compound & space group & system & theory & remark & result & expt. \\
\hline
Hf5TaC6(010) slab & C2/m, No. 12 & film thickness 9.7 Å & HSEsol & - & calculated band gap 0.00 eV & - \\
IrGe4 & P3_121, No. 152 & Mg at the Ge position (Mg_Ge) (site 2 of 3), 1 in every 24 substituted & GAM & - & density of states within about 0.4 eV of the Fermi level 0.277 states/eV per atom & - \\
V2MoCr(110) slab & Fm-3m, No. 225 & film thickness 12.6 Å & hybrid DFT (HSE06) & doubtful: it includes the strain energy of another functional's geometry & surface energy 3.09 J/m² & - \\
Pt2Ag & - & (11-20) film, about 12 Å thick ({110} on the underlying cubic axes) & DFT-PBEsol & - & work function 5.00 eV & - \\
K3Ag3Os3ICl17 & P1 & - & HSEsol & - & calculated widest gap near the Fermi level 1.528 eV; calculated gap between filled and empty levels 1.198 eV; largest spin moment on one atom 1.344 μB & - \\
Mg7YZn5 & C2, No. 5 & Cd at the Zn position (Cd_Zn) (12-fold site), 1 in every 10 substituted & DFT-PBEsol & - & density of states within about 0.4 eV of the Fermi level 0.335 states/eV per atom & - \\
RuAl8(100) slab & I4/mmm, No. 139 & film thickness 12.6 Å & r²SCAN+SOC & - & calculated band gap 0.00 eV & - \\
Sc3CoZn2 & P4/mmm, No. 123 & - & SevenNet-0 (machine-learned potential) & - & formation energy -0.41 eV per atom & - \\
β-molybdenum disilicide & - & Re at the Si position (Re_Si), 1 in every 18 substituted & AM05 & - & calculated gap between filled and empty levels 0.000 eV & - \\
Ir2Pt & - & (010) film, about 12 Å thick & TM & - & work function 5.64 eV & - \\
CaMgAgGa(110) slab & F-43m, No. 216 & film thickness 9.8 Å & DFT (r2SCAN) & - & mean distance to the nearest neighbour 2.861 Å; distance between the film's outermost nuclei 8.689 Å; shortest distance between two atoms 2.779 Å & - \\
ordered ZrIn0.5Al0.5 & Pmmm, No. 47 & - & DFT (r2SCAN) & - & density of states within about 0.2 eV of the Fermi level 0.658 states/eV per atom; mean Fermi velocity 4.387 10⁵ m/s & - \\
MgZn2Al2(100) slab & I4/mmm, No. 139 & film thickness 11.6 Å & DFT (r2SCAN) & - & surface energy 1.11 J/m² & - \\
In5Al & Fmmm, No. 69 & - & N12 & - & density of states within about 0.4 eV of the Fermi level 0.447 states/eV per atom & - \\
K4CuAgSbBi & Cm, No. 8 & - & DD-r²SCANH & - & calculated band gap 1.87 eV & - \\
Sn5HgSe6 & C2/m, No. 12 & neutral vacant Sn site (Va_Sn) (site 1 of 3), vs. pure elements, 36 atoms/cell & DFT (r2SCAN) & - & formation energy 0.31 eV & - \\
ZrNi2Sn(110) slab & Fm-3m, No. 225 & film thickness 8.8 Å & DFT-PBEsol & - & calculated band gap 0.00 eV & bulk ZrNi2Sn (Heusler, Fm-3m): band gap 0 eV (a metal, no gap) \\
Hf2Zn & I4/mmm, No. 139 & - & r²SCAN+SOC & - & density of states within about 0.2 eV of the Fermi level 0.656 states/eV per atom; mean Fermi velocity 4.124 10⁵ m/s & - \\
NbRhCo4 & F-43m, No. 216 & neutral H in an interstitial position (H_i), periodic cell with 24 atoms & DFT (r2SCAN) & - & density of states within about 0.4 eV of the Fermi level 0.967 states/eV per atom; spin polarisation near the Fermi level -59.64 %; net spin moment of the cell 27.07 μB; largest spin moment on one atom 1.791 μB & - \\
ordered Mg0.5Hg0.5S & P1, No. 1 & Ag at the Mg position (Ag_Mg) (site 1 of 2), 1 in every 8 substituted & PET-OMAD-S (machine-learned potential) & - & substitution energy 3.20 eV & - \\
Rb3Tl2AgO2S & P-4m2, No. 115 & - & DFT-PBEsol & doubtful: the cell and its end members may not have kept one structure & energy of mixing from Rb5AgO2S and Tl5AgO2S in the P4/mmm structure -4.044 meV/atom & - \\
molybdenum trioxide-II & - & Pd at the Mo position (Pd_Mo), 1 in every 8 substituted & r²SCAN+rVV10 & - & net spin moment of the cell 2 μB; largest spin moment on one atom 0.821 μB & - \\
MgCuInTe3 & Cm & (010) surface, 6.6 Å film & hybrid DFT (HSE06) & - & calculated smallest direct gap 1.707 eV & - \\
LaVO4 & I41/a & - & DFT-PBEsol & - & volume 13.2 Å³ per atom & LaVO4 (P21/c): volume 13.91 Å³/atom (diffraction) \\
Y2Rh3Si & R-3m & neutral Y-on-Rh antisite, 24-atom cell & mBEEF & - & density of states within about 0.4 eV of the Fermi level 0.513 states/eV per atom & - \\
Sc2Fe2CSn2 & C2/m & (010) surface, 5.1 Å film & hybrid DFT (HSE06) & - & density of states within about 0.2 eV of the Fermi level 0.276 states/eV per atom; spin polarisation near the Fermi level -19.27 %; largest spin moment on one atom 2.671 μB & - \\
Ti2VC3(100) slab & I4/mmm, No. 139 & film thickness 6.0 Å & DFT (r2SCAN) & - & work function 3.72 eV & - \\
NaO4I(001) slab & C2/c, No. 15 & film thickness 11.7 Å & PBEsol+D3(BJ) & - & electron affinity 5.76 eV & - \\
Au8Cu6InGa & Cmmm & - & DFT-PBEsol & doubtful: the cell and its end members may not have kept one structure & energy of mixing from Au4Cu3In and Au4Cu3Ga in the I4/mmm structure -1.974 meV/atom & - \\
MnS & I-4m2 & - & DFT (LDA) & - & largest spin moment on one atom 4.235 μB & MnS (α, Fm-3m): ordered moment 5 μB (for Mn, 4.2 K) \\
TlCoBiCl6 & P312 & O substituting for Cl, 1 in 18 & HISS & - & calculated widest gap near the Fermi level 2.887 eV; calculated gap between filled and empty levels 2.887 eV; net spin moment of the cell 10 μB; largest spin moment on one atom 2.938 μB & - \\
CaLa2Ag6 & P6/mmm & neutral Ag vacancy, 27-atom cell & optB88-vdW & - & density of states within about 0.4 eV of the Fermi level 0.694 states/eV per atom & - \\